compound; symmetry; case; measured; theory; result
rhombohedral ScLa3O6; No. 146; point defect Hf_La (site 3 of 3), on 1 of 9 sublattice sites; -; DFT (PBEsol); "lattice constant a 5.852 Å; lattice parameter c 17.08 Å; average nearest-neighbor distance at the 6-coordinate dopant site 2.118 Å; change in cell volume per atom -1.581 %"
Ti4S2Se3Te3; P3m1; -; -; PBE+D3(BJ); "lattice constant a 3.481 Å; lattice parameter c 25.51 Å"
hexagonal ordered W0.5Mo0.5SSe; No. 187; point defect As_S, on 1 of 8 sublattice sites; -; PBE+D3(BJ); "lattice constant a 3.229 Å; lattice parameter c 12.30 Å; average nearest-neighbor distance at the 3-coordinate dopant site 2.544 Å; change in cell volume per atom -0.180 %"
W3Ge2Si4; Fmm2; -; -; DFT (PBEsol); "lattice constant a 4.581 Å; cell length b 13.75 Å; lattice parameter c 7.940 Å; volumetric mass density 10.75 g cm⁻³; average nearest-neighbor distance ⟨d_NN⟩ 2.604 Å; minimum atomic pair distance r_min 2.592 Å"
trigonal Mo3NbCN3; No. 156; point defect S_N (site 2 of 3), on 1 of 12 sublattice sites; -; DFT (PBEsol); "lattice constant a 2.905 Å; lattice parameter c 11.46 Å; average nearest-neighbor distance at the 6-coordinate dopant site 2.327 Å; change in cell volume per atom 2.854 %"
rhombohedral BiSnSbTe4; No. 160; -; -; rVV10; "lattice constant a 4.475 Å; lattice parameter c 42.10 Å; volumetric mass density 6.549 g cm⁻³; average nearest-neighbor distance ⟨d_NN⟩ 3.143 Å; average interlayer spacing 14.03 Å"
hexagonal SnZnN2; No. 187; -; -; DFT (PBEsol); "lattice constant a 3.630 Å; lattice parameter c 4.487 Å; volumetric mass density 6.877 g cm⁻³; average nearest-neighbor distance ⟨d_NN⟩ 2.096 Å; minimum atomic pair distance r_min 2.096 Å"
wurtzite GaP; P63mc; C substituting for P, 1 in 18; -; DFT (PBEsol); "lattice constant a 3.791 Å; lattice parameter c 6.277 Å; average nearest-neighbor distance at the 4-coordinate dopant site 2.017 Å; change in cell volume per atom -2.712 %"
tetragonal ordered Ge0.9Si0.1; No. 119; point defect P_Ge (site 2 of 5), on 1 of 27 sublattice sites; -; DFT (r2SCAN); "lattice constant a 4.001 Å; lattice parameter c 28.12 Å; average nearest-neighbor distance at the 4-coordinate dopant site 2.418 Å; change in cell volume per atom 0.040 %"
rhombohedral LuRbSe2; No. 166; -; a = 4.129, c = 23.614 Å (153 K, diffraction); DFT (PBE); "lattice constant a 4.164 Å; lattice parameter c 23.94 Å"
Ge2Si; P-1; Sb substituting for Ge (site 3 of 4), 1 in 16; -; DFT (PBE); "lattice constant a 4.065 Å; cell length b 7.001 Å; lattice parameter c 10.65 Å; average nearest-neighbor distance at the 4-coordinate dopant site 2.651 Å; change in cell volume per atom 3.245 %"
HfSTe; -; sheet, under +2.4% of biaxial strain in its plane; -; DFT (PBEsol); "lattice constant a 3.821 Å; vertical distance between the top and bottom atoms 3.123 Å"
SnSi3Ge4; Amm2; Sb substituting for Ge (next to 2 Si and 2 Sn), under +2.4% of biaxial strain in the (001) plane, 6.25% Sb; -; DFT (PBEsol); "lattice constant a 4.105 Å; cell length b 8.238 Å; lattice parameter c 11.20 Å; average nearest-neighbor distance at the 4-coordinate dopant site 2.667 Å; change in cell volume per atom 0.648 %"
InNaCs2F6 double perovskite; -; point defect Ca_Na, on 1 of 4 sublattice sites; -; DFT (PBE); "lattice constant a 9.105 Å; average nearest-neighbor distance at the 6-coordinate dopant site 2.305 Å; change in cell volume per atom 1.401 %"
GeBiInTe4; -; point defect Pb_Bi in a sheet, in-plane biaxial strain ε = +1%, substitution fraction 1/4; -; DFT (PBE); "lattice constant a 4.377 Å; vertical distance between the top and bottom atoms 10.63 Å; average nearest-neighbor distance at the 6-coordinate dopant site 3.247 Å; relative change in area per atom 0.000 %"
Ti3NbCN3; R3m; -; -; DFT (PBEsol); "lattice constant a 3.018 Å; lattice parameter c 29.68 Å; volumetric mass density 6.182 g cm⁻³; average nearest-neighbor distance ⟨d_NN⟩ 2.118 Å; minimum atomic pair distance r_min 2.105 Å"
Zr2TiNbN4; C2/m; -; -; DFT (PBE); "lattice constant a 10.41 Å; cell length b 3.162 Å; lattice parameter c 5.506 Å; volumetric mass density 7.065 g cm⁻³; average nearest-neighbor distance ⟨d_NN⟩ 2.198 Å; lattice parameter β (conventional cell) 100.4 degrees"
orthorhombic AlGa2As3; No. 44; point defect Zn_Ga, on 1 of 10 sublattice sites; -; DFT (PBEsol); "lattice constant a 4.012 Å; cell length b 12.05 Å; lattice parameter c 5.692 Å; average nearest-neighbor distance at the 4-coordinate dopant site 2.430 Å; change in cell volume per atom -0.352 %"
orthorhombic ordered TiW0.5Mo0.5Si2; No. 25; point defect Ge_Si (next to 1 Mo, 6 Si, 4 Ti and 1 W), 6.25% Ge-doped, at a (001) biaxial strain of +1.5% (ordered structure's axes); -; DFT (PBEsol); "lattice constant a 3.095 Å; cell length b 8.126 Å; lattice parameter c 4.643 Å; average nearest-neighbor distance at the 12-coordinate dopant site 2.782 Å; change in cell volume per atom 0.512 %"
monoclinic ordered Ba0.5Sr0.5TiO3; No. 8; point defect K_Ba, on 1 of 4 sublattice sites; -; DFT (PBEsol); "lattice constant a 5.564 Å; cell length b 5.559 Å; lattice parameter c 7.851 Å; average nearest-neighbor distance at the 12-coordinate dopant site 2.830 Å; change in cell volume per atom -0.730 %"
Mo4SSe4Te3; Pm; Sb substituting for Te (site 3 of 3), 1 in 6; -; rVV10; "lattice constant a 5.918 Å; cell length b 3.390 Å; lattice parameter c 13.67 Å; average nearest-neighbor distance at the 3-coordinate dopant site 2.826 Å; change in cell volume per atom -0.609 %"
ZrBeB; -; thin film exposing the (11-20) face, ≈8-Å-thick layer, indices in the ordered crystal's lattice basis; -; DFT (PBEsol); "lattice constant a 3.455 Å; cell length b 5.877 Å; average nearest-neighbor distance ⟨d_NN⟩ 2.082 Å; vertical distance between the top and bottom atoms 6.769 Å"
rhombohedral ordered Cd0.5Hg0.5S0.5Te0.5; No. 160; point defect Cu_Cd, on 1 of 7 sublattice sites; -; DFT (PBEsol); "lattice constant a 4.307 Å; lattice parameter c 21.46 Å; average nearest-neighbor distance at the 4-coordinate dopant site 2.450 Å; change in cell volume per atom -2.702 %"
8H-ZnS; -; -; a = 3.82, c = 24.96 Å (8H); DFT (PBE); "lattice constant a 3.849 Å; lattice parameter c 25.17 Å"
trigonal ordered InSe0.5S0.5; No. 156; -; -; PBE+D3(BJ); "lattice constant a 3.948 Å; lattice parameter c 16.26 Å; volumetric mass density 5.154 g cm⁻³; average nearest-neighbor distance ⟨d_NN⟩ 2.592 Å; average interlayer spacing 8.131 Å"
ZnTe; -; -; a = 6.102 Å (300 K), density 5.64 g/cm³ (zincblende); DFT (PBE); "lattice constant a 6.180 Å; volumetric mass density 5.432 g cm⁻³; average nearest-neighbor distance ⟨d_NN⟩ 2.676 Å; average distance between Te and its 4 nearest neighbours 2.676 Å"
monoclinic ordered Sc0.5Al0.5N; No. 8; point defect Ti_Sc (site 3 of 3), on 1 of 6 sublattice sites; -; DFT (r2SCAN); "lattice constant a 17.56 Å; cell length b 3.319 Å; lattice parameter c 4.967 Å; average nearest-neighbor distance at the 4-coordinate dopant site 2.018 Å; change in cell volume per atom -1.520 %"
cubic SnPdTh; No. 216; point defect As_Sn, As doping level: 12.5%; -; DFT (r2SCAN); "lattice constant a 6.755 Å; average nearest-neighbor distance at the 4-coordinate dopant site 2.993 Å; change in cell volume per atom -1.086 %"
Ga3Al2As5; R3m; P substituting for As (site 1 of 5), 1 in 20; -; DFT (PBEsol); "lattice constant a 4.001 Å; lattice parameter c 48.91 Å; average nearest-neighbor distance at the 4-coordinate dopant site 2.392 Å; change in cell volume per atom -0.572 %"
RuCo5Al6; P4/mmm; -; -; DFT (PBE); "lattice constant a 4.078 Å; lattice parameter c 8.631 Å"
cubic NbC; -; -; a = 4.47 Å (fcc, 298 K), density 7.78 g/cm³ (theoretical density); DFT (PBEsol); "lattice constant a 4.450 Å; volumetric mass density 7.909 g cm⁻³; average nearest-neighbor distance ⟨d_NN⟩ 2.225 Å; minimum atomic pair distance r_min 2.225 Å"
orthorhombic PdPtSi2; No. 26; -; -; DFT (PBE); "lattice constant a 3.550 Å; cell length b 6.079 Å; lattice parameter c 5.636 Å; volumetric mass density 9.766 g cm⁻³; average nearest-neighbor distance ⟨d_NN⟩ 2.447 Å; minimum atomic pair distance r_min 2.427 Å"